First-principles data

In4Al4As7Sb in Pm, biaxially strained by +1% in the (001) plane by PBE → a-axis lattice constant 8.589 Å, unit cell dimension b 4.300 Å, cell parameter along the c axis 11.88 Å, density 4.592 g/cm^3, average nearest-neighbour interatomic distance 2.555 Å, distance from indium to the closest atom in its first coordination shell 2.648 Å
In5GaN6 in P31m by r²SCAN → a-axis lattice constant 6.038 Å, cell parameter along the c axis 5.626 Å, density 6.805 g/cm^3, average nearest-neighbour interatomic distance 2.070 Å
TlIn3SbBi3 in Amm2, biaxially strained by +1.5% in the (001) plane by PBE → a-axis lattice constant 5.043 Å, unit cell dimension b 10.16 Å, cell parameter along the c axis 9.753 Å, density 8.626 g/cm^3, average nearest-neighbour interatomic distance 3.174 Å, distance from antimony to the closest atom in its first coordination shell 3.210 Å
Ga5AlN6 in Cm by PBEsol → a-axis lattice constant 11.68 Å, unit cell dimension b 3.170 Å, cell parameter along the c axis 7.529 Å, density 5.674 g/cm^3, average nearest-neighbour interatomic distance 1.927 Å, β (conventional cell) 105.2 degrees
hexagonal La2O3 in P-3m1, -3% biaxial strain in the (0001) plane by PBEsol → a-axis lattice constant 3.788 Å, cell parameter along the c axis 6.269 Å, density 6.946 g/cm^3, average nearest-neighbour interatomic distance 2.374 Å, distance from lanthanum to the closest atom in its first coordination shell 2.299 Å, longest La–neighbour distance in the first coordination sphere 2.676 Å [expt.: unstrained La2O3 (P-3m1): a = 3.93, c = 6.139 Å (powder X-ray diffraction), density = 6500 kg/m³]
Ta5NbN3 in Cm, -1% biaxial strain in the (001) plane by r²SCAN → a-axis lattice constant 5.237 Å, unit cell dimension b 9.099 Å, cell parameter along the c axis 4.990 Å, density 14.52 g/cm^3, average nearest-neighbour interatomic distance 2.143 Å, distance from tantalum to the closest atom in its first coordination shell 2.137 Å
Ti3CN2 in P-3m1, +1.6% biaxial strain in the (0001) plane by PBE → a-axis lattice constant 3.074 Å, cell parameter along the c axis 7.341 Å, density 5.077 g/cm^3, average nearest-neighbour interatomic distance 2.143 Å, distance from titanium to the closest atom in its first coordination shell 2.138 Å, longest Ti–neighbour distance in the first coordination sphere 2.181 Å
LiHgB2C2 in P-3m1, pressure: 6 GPa by PBE+D3(BJ) → a-axis lattice constant 2.734 Å, cell parameter along the c axis 8.913 Å, density 7.284 g/cm^3, average nearest-neighbour interatomic distance 1.888 Å, distance from mercury to the closest atom in its first coordination shell 2.734 Å, longest Hg–neighbour distance in the first coordination sphere 2.734 Å
V5B2Si in I4/mcm, +2% uniaxial strain along [001] by r²SCAN → a-axis lattice constant 5.736 Å, cell parameter along the c axis 10.92 Å, density 5.627 g/cm^3, average nearest-neighbour interatomic distance 2.179 Å, distance from vanadium to the closest atom in its first coordination shell 2.233 Å, longest V–neighbour distance in the first coordination sphere 2.730 Å [expt.: unstrained V5B2Si (T2, I4/mcm): a = 5.81, c = 10.79 Å (X-ray powder diffraction)]
β-tridymite silicon(IV) oxide, biaxially strained by +2.4% in the (0001) plane by PBEsol → a-axis lattice constant 5.386 Å, cell parameter along the c axis 8.437 Å, density 1.883 g/cm^3, average nearest-neighbour interatomic distance 1.622 Å, distance from silicon to the closest atom in its first coordination shell 1.611 Å, longest Si–neighbour distance in the first coordination sphere 1.633 Å [expt.: unstrained SiO2 (high tridymite, P63/mmc): density = 2.2 g/cm³ (high-temperature form); unstrained SiO2 (α-tridymite, P63/mmc): a = 5.01, c = 8.18 Å (hexagonal cell)]
BaPO3 in P2_1/c, under uniaxial strain of +3% in the [100] direction by PBEsol → a-axis lattice constant 6.365 Å, unit cell dimension b 6.735 Å, cell parameter along the c axis 10.02 Å, density 4.065 g/cm^3, average nearest-neighbour interatomic distance 1.773 Å, distance from barium to the closest atom in its first coordination shell 2.693 Å
MnOF in Pnma, biaxially strained by -1.5% in the (100) plane by rev-vdW-DF2 → a-axis lattice constant 11.51 Å, unit cell dimension b 3.663 Å, cell parameter along the c axis 3.188 Å, density 4.445 g/cm^3, average nearest-neighbour interatomic distance 1.894 Å, distance from manganese to the closest atom in its first coordination shell 1.894 Å
Ge4S2SeTe, isolated sheet by PBEsol → a-axis lattice constant 3.910 Å, unit cell dimension b 8.229 Å, average nearest-neighbour interatomic distance 2.470 Å, separation of the outermost nuclei along the surface normal 2.772 Å
Ga in Cmce by PBE → a-axis lattice constant 4.573 Å, unit cell dimension b 7.746 Å, cell parameter along the c axis 4.585 Å, density 5.703 g/cm^3, average nearest-neighbour interatomic distance 2.535 Å, distance from gallium to the closest atom in its first coordination shell 2.535 Å [expt.: a = 4.52 Å (A11, 293 K, on the paper's own axes), density = 5950 kg/m³ (293 K)]
magnesium monoxide by PBE → a-axis lattice constant 4.247 Å, density 3.495 g/cm^3, average nearest-neighbour interatomic distance 2.123 Å, distance from oxygen to the closest atom in its first coordination shell 2.123 Å, longest O–neighbour distance in the first coordination sphere 2.123 Å [expt.: a = 4.2 Å (fcc), density = 3.58 g/cm³ (Irtran 5)]
TiVO4 in Cmmm, biaxially strained by -2.4% in the (100) plane by PBEsol → a-axis lattice constant 6.498 Å, unit cell dimension b 6.345 Å, cell parameter along the c axis 2.806 Å, density 4.674 g/cm^3, average nearest-neighbour interatomic distance 1.895 Å, distance from vanadium to the closest atom in its first coordination shell 1.870 Å
EuCuC4 in I4/mmm by PBE+U → a-axis lattice constant 9.777 Å, cell parameter along the c axis 6.934 Å
GeSi3 in Pmn2_1, biaxially strained by +1.5% in the (010) plane by PBEsol → a-axis lattice constant 3.940 Å, unit cell dimension b 7.705 Å, cell parameter along the c axis 5.564 Å, density 3.084 g/cm^3, average nearest-neighbour interatomic distance 2.372 Å, distance from germanium to the closest atom in its first coordination shell 2.406 Å
TaVO5 in Pmm2 by PBE → a-axis lattice constant 3.743 Å, unit cell dimension b 12.49 Å, cell parameter along the c axis 3.982 Å, density 5.562 g/cm^3, average nearest-neighbour interatomic distance 1.805 Å
PdAu2In in P3m1, at 8 GPa by r²SCAN → a-axis lattice constant 3.026 Å, cell parameter along the c axis 8.660 Å, density 14.87 g/cm^3, average nearest-neighbour interatomic distance 2.744 Å
VSn2S6 in P-3m1, biaxially strained by -1% in the (0001) plane by PBE+D3(BJ) → a-axis lattice constant 3.514 Å, cell parameter along the c axis 17.17 Å, density 4.347 g/cm^3, average nearest-neighbour interatomic distance 2.501 Å, distance from sulfur to the closest atom in its first coordination shell 2.418 Å, longest S–neighbour distance in the first coordination sphere 2.543 Å
TiTaCo6 in P4/mmm by LDA → a-axis lattice constant 3.529 Å, cell parameter along the c axis 7.038 Å, density 11.04 g/cm^3, average nearest-neighbour interatomic distance 2.474 Å, distance from tantalum to the closest atom in its first coordination shell 2.495 Å, longest Ta–neighbour distance in the first coordination sphere 2.516 Å
Ag2Cu3InSn2 in Pm, under uniaxial strain of -1% in the [010] direction by PBE → a-axis lattice constant 5.205 Å, unit cell dimension b 4.352 Å, cell parameter along the c axis 6.745 Å, density 8.401 g/cm^3, average nearest-neighbour interatomic distance 2.701 Å, distance from tin to the closest atom in its first coordination shell 2.726 Å
Sr2TiRuO6 in P4/mbm, biaxially strained by -2% in the (001) plane by PBE → a-axis lattice constant 5.439 Å, cell parameter along the c axis 8.101 Å, density 5.822 g/cm^3, average nearest-neighbour interatomic distance 2.085 Å, distance from ruthenium to the closest atom in its first coordination shell 1.961 Å, longest Ru–neighbour distance in the first coordination sphere 2.055 Å